Calculated properties

formula, symmetry, system, expt., theory, result
Ga2Sc3N5, C2/m, -, -, r²SCAN0, calculated smallest valence-to-conduction band gap at the same k-point 3.778 eV
triclinic InBrI2, P-1, at 4 GPa, -, PBE0, calculated smallest valence-to-conduction band gap at the same k-point 2.616 eV
tetragonal Rb3AlF6, I4/mmm, -, -, r²SCAN0, calculated smallest valence-to-conduction band gap at the same k-point 8.778 eV
monoclinic AuCl3, P2_1/c, at 8 GPa, -, B3LYP, calculated smallest valence-to-conduction band gap at the same k-point 2.645 eV
monoclinic Ga2AlP3, Cm, -, -, PBE0@PBE, calculated smallest valence-to-conduction band gap at the same k-point 2.943 eV
tetragonal LaScAl2O6, P4/mmm, strained +2.25% in shear between [100] and [001], -, AM05, calculated smallest valence-to-conduction band gap at the same k-point 2.192 eV
KGaBr6, P1, -1% uniaxial strain along [001], -, HSE06 hybrid DFT, calculated smallest valence-to-conduction band gap at the same k-point 3.460 eV
orthorhombic InGaS3, Cmc2_1, -, InGaS3 (P61): band gap = 2.73 eV (imaging spectroscopic ellipsometry), r²SCAN+D3(BJ), calculated smallest valence-to-conduction band gap at the same k-point 2.420 eV
rhombohedral LaAlO3, R-3c, "+2% biaxial strain in the (10-10) plane, other dimensions held", "unstrained LaAlO3 (rhombohedral perovskite, R-3c): band gap = 5.5 eV (single crystal, 300 K, VUV optical absorption)", CAM-B3LYP, calculated smallest valence-to-conduction band gap at the same k-point 8.773 eV
trigonal LaGaN2, P3_121, uniaxial [0001] strain of -1.2%, -, DD-r²SCANH, calculated smallest valence-to-conduction band gap at the same k-point 4.251 eV
rhombohedral NaLaZr2O6, R3, "-2.25% [1-100] uniaxial strain, lateral dimensions fixed", -, HSE06 hybrid DFT, "calculated smallest valence-to-conduction band gap at the same k-point 5.701 eV; strain energy 6.446 meV/atom; uniaxial stress (+ tensile, − compressive) -6.448 GPa"
IrTe6Br3, R-3c, -0.75% uniaxial strain along [0001], -, HSE06@PBE, calculated smallest valence-to-conduction band gap at the same k-point 1.783 eV